Computed values

Hf$_2$Zr$_5$C$_3$N$_4$ [R3m, no. 160], pressure: 4 GPa
functional: r²SCAN
lattice constant a: 3.252 Å
lattice constant c: 55.77 Å
density: 8.828 g/cm³
mean distance to the nearest neighbour: 2.280 Å
shortest distance from Zr to its first shell of neighbours: 2.273 Å
longest distance from Zr to its first shell of neighbours: 2.352 Å

Rb$_4$Te$_3$Se [Pm, no. 6]
functional: r²SCAN
mean distance from the Rb site to its 11 nearest neighbours: 3.784 Å

C$_6$H$_6$In$_2$F$_2$O$_4$ [P$\bar{1}$, no. 2], pressure: 1 GPa
functional: r2SCAN+D3(BJ)
lattice constant a: 5.190 Å
lattice constant b: 5.217 Å
lattice constant c: 7.804 Å
density: 3.331 g/cm³
mean distance to the nearest neighbour: 1.227 Å
shortest distance from C to its first shell of neighbours: 1.084 Å

Ga2AsBi [I-42d], at 4.5 GPa
functional: r²SCAN
lattice constant a: 5.878 Å
lattice constant c: 11.65 Å
density: 6.988 g/cm³
mean distance to the nearest neighbour: 2.483 Å
shortest distance from Ga to its first shell of neighbours: 2.423 Å
longest distance from Ga to its first shell of neighbours: 2.663 Å

Zr$_3$SSe$_3$Te$_2$ [Cm, no. 8]
functional: r2SCAN+rVV10
remark: doubtful: it includes the strain energy of another functional's geometry
energy of formation: -1.44 eV/atom

C$_5$H$_9$NO$_6$S [P$\bar{1}$, no. 2]
functional: HSE06+D3
calculated smallest direct gap: 4.642 eV

KCoC4O4 [I-4]
functional: DD-PBE0
calculated band gap: 6.59 eV

YbAu$_3$B$_2$ [P6/mmm, no. 191], same cell size and shape as YbRh$_3$B$_2$
functional: SG4
remark: 4f levels left out
calculated band gap: 0.00 eV

MgHgPb2P4 [I-4]
functional: PBEsol
remark: without LO-TO splitting
top optical phonon: 354 cm-1

V$_5$Cr$_3$ [P4/mmm, no. 123], uniaxially strained by +1% along [110]
functional: r²SCAN
reflectance at 589 nm: 57.55 %
refractive index at 589 nm: 3.929
extinction coefficient at 589 nm: 3.567
refractive index at 193 nm: 0.589
extinction coefficient at 193 nm: 2.425

UHg2 [P6/mmm], +1.2% biaxial strain in the (0001) plane
functional: PBEsol
strain normal to the (0001) plane: -0.844 %

W4PdGaS8 [F-43m]
functional: PET-OMat-S (machine-learned potential)
volume: 18.6 Å³/atom

NbCr3C4 [Pm-3m], -3% biaxial strain in the (001) plane, other dimensions held
functional: r²SCAN
net moment: 0.78 μB/atom

Ti$_2$HfMoC$_4$ [C2/m, no. 12], +1.5% biaxial (001) strain at constant perpendicular cell length
functional: r²SCAN
density of states within about 0.2 eV of the Fermi level: 0.329 states/eV per atom
energy relative to the unstrained cell: 10.00 meV/atom
mean in-plane stress, positive in tension: 9.605 GPa

C6Cl6 [P21/c]
functional: rVV10
bulk modulus: 15 GPa
experimental value: bulk modulus = 8.4 GPa (experimental value quoted from Vaidya and Kennedy 1971)

Sn$_5$SiC$_4$ [R3m, no. 160], pressure: 4 GPa
functional: r2SCAN+rVV10
volume: 16.3 Å³/atom

petzite AuAg3Te2
functional: M08-SO
calculated band gap: 2.57 eV
experimental value: band gap = 0.58 eV (cubic petzite, powder, 300 K, UV-Vis-NIR diffuse reflectance)

AgCu2 [Cmcm]
functional: HSE06
energy of formation: 0.08 eV/atom

TaMoCo$_4$Al$_2$ [P4/mmm, no. 123], biaxial ε$_∥$ = -0.75%, (001) plane
functional: PBEsol
density of states within about 0.2 eV of the Fermi level: 0.762 states/eV per atom
spin polarisation near the Fermi level: -19.83 %
largest spin moment on one atom: 0.982 μB
energy relative to the unstrained cell: 1.008 meV/atom
mean in-plane stress, positive in tension: -1.435 GPa

In$_4$AlAs$_3$Sb$_2$ [Imm2, no. 44]
functional: MS0
remark: doubtful: it includes the strain energy of another functional's geometry
energy of formation: -0.23 eV/atom

UMn$_2$ [Imma, no. 74]
functional: LDA
density of states within about 0.2 eV of the Fermi level: 1.525 states/eV per atom

Al$_5$Sb$_3$Se$_3$ [Pmm2, no. 25]
functional: r²SCAN
hole mass (harmonic mean over directions): 0.285 m_e

SiSe2 [P6322]
functional: BLYP
volume: 38.1 Å³/atom
experimental value: SiSe2 (Ibam): volume = 28.28 Å³/atom (diffraction)

FeC$_4$O$_4$ [Ibam, no. 72], uniaxially strained by -2% along [100]
functional: r2SCAN0
calculated band gap: 4.19 eV

In$_5$As$_2$Sb$_3$ [Immm, no. 71]
functional: r²SCAN
density: 6.919 g/cm³
mean distance to the nearest neighbour: 2.904 Å
lattice constant a: 4.149 Å
lattice constant b: 5.936 Å
lattice constant c: 21.23 Å
mean distance from the As site to its 6 nearest neighbours: 2.895 Å

Zr$_2$Ir$_3$CuSi$_4$ [P$\bar{4}$m2, no. 115], +3% biaxial (001) strain at constant perpendicular cell length
functional: r²SCAN
mean distance to the nearest neighbour: 2.521 Å
shortest distance from Si to its first shell of neighbours: 2.354 Å
longest distance from Si to its first shell of neighbours: 2.442 Å

V$_2$CO [P6$_3$/mmc, no. 194]
functional: LDA
energy of formation: -1.41 eV/atom

Hg$_3$ZnS$_2$Se$_2$ [P3m1, no. 156]
functional: r2SCAN0
calculated smallest direct gap: 1.254 eV

Ti$_3$Co$_5$ [P4/mmm, no. 123]
functional: mBEEF
density of states within about 0.2 eV of the Fermi level: 0.541 states/eV per atom
spin polarisation near the Fermi level: 5.46 %
largest spin moment on one atom: 1.622 μB

MoPt$_2$ [Immm, no. 71], biaxial ε$_∥$ = +2%, (010) plane
functional: MS-PBEl
density of states within about 0.2 eV of the Fermi level: 0.593 states/eV per atom
mean Fermi velocity: 5.345 10⁵ m/s
energy relative to the unstrained cell: 15.77 meV/atom
mean in-plane stress, positive in tension: 8.050 GPa

Cd$_4$SnSiO$_8$ [P3m1, no. 156]
functional: SevenNet-l3i5+D3(BJ) (machine-learned potential)
remark: without LO-TO splitting
top optical phonon: 857 cm-1

RhSnTe [P2$_1$/c, no. 14], pressure: 1 GPa
functional: r²SCAN
volume: 22.4 Å³/atom